DFT results

formula & symmetry & experiment & theory & remark & calculated band gap [eV] \\
\hline
GaSiS & R-3m, no. 166 & - & hybrid DFT (HSE06) & - & 1.87 \\
Ga2SnAs2 & Imm2 & - & hybrid DFT (HSE06) & - & 0.00 \\
RbBr3 & R-3m, no. 166 & - & G0W0 with spin-orbit coupling & - & 4.17 \\
SrTaN2 & P4/nmm, no. 129 & - & DFT (r2SCAN) & - & 0.00 \\
V3BC2 & P-3m1, no. 164 & - & DFT (r2SCAN) & - & 0.00 \\
AgAuS & Fddd & - & hybrid DFT (HSE06) & - & 1.13 \\
AgBiSCl2 & Cmcm, no. 63 & - & hybrid DFT (HSE06) & - & 2.05 \\
MnH3AsO6 & P63, no. 173 & - & r²SCAN+rVV10 & - & 2.32 \\
Ba2BiI & R-3m & - & hybrid DFT (HSE06) & - & 1.38 \\
NbZn2Al & P4/mmm, no. 123 & - & DFT (r2SCAN) & - & 0.00 \\
Li2MgSiO4 & I-4, no. 82 & - & hybrid DFT (HSE06) & - & 6.81 \\
Li3AgCr2O8 & C2 & - & hybrid DFT (HSE06) & - & 2.77 \\
K2MoO4 & C2/m, no. 12 & - & DFT (r2SCAN) & - & 4.79 \\
tetragonal BaZrS3 & - & BaZrS3 (orthorhombic perovskite, Pnma): band gap = 1.96 eV (single crystal, 80 K, photoluminescence) & hybrid DFT (HSE06) & - & 1.84 \\
ZrCuSiAs-type LaZnAsO & - & band gap = 1.5 eV (tetragonal ZrCuSiAs-type, quoted from earlier work) & hybrid DFT (HSE06) & - & 1.31 \\
LiAgBr2 & Pmc21, no. 26 & - & hybrid DFT (HSE06) & - & 3.73 \\
Cs2YAcS4 & P2/m, no. 10 & - & DFT (PBEsol) & - & 2.18 \\
Fe2Al & I4/mmm & - & DFT (r2SCAN) & - & 0.00 \\
HgCdO2 & C2/m, no. 12 & - & r²SCAN+D4 & - & 1.04 \\
KGeSiH & P63mc, no. 186 & - & hybrid DFT (HSE06) & - & 2.16 \\
LuCuS2 & P3m1, no. 156 & - & hybrid DFT (HSE06) & - & 2.41 \\
YBi2O4I & P4/mmm, no. 123 & - & r²SCAN+D4 & - & 1.84 \\
CrSeBr & P42/mmc, no. 131 & - & hybrid DFT (HSE06) & - & 0.85 \\
KAgY2S4 & R-3m, no. 166 & - & hybrid DFT (HSE06) & - & 3.11 \\
BeTiO3 & Amm2, no. 38 & - & DFT (r2SCAN) & - & 3.04 \\
NbO(AsO4) & P4/n & - & evGW0 & - & 5.79 \\
NaNdO2 & I41/amd, no. 141 & - & hybrid DFT (HSE06) & 4f levels left out & 5.01 \\
NaGaSe2 & I4/mcm, no. 140 & - & HSE06+D3 & - & 2.59 \\
Au2(SO4)3 & P-1, no. 2 & - & r²SCAN+rVV10 & - & 1.12 \\
ZnBr2 & R-3m, no. 166 & - & hybrid DFT (HSE06) & - & 4.42 \\
CaCu5-type YNi5 & - & band gap = 0 eV (Haucke compound, a metal, no gap) & r²SCAN+rVV10 & - & 0.00 \\
La2Cu2O2SeS & P4mm, no. 99 & - & hybrid DFT (HSE06) & - & 2.82 \\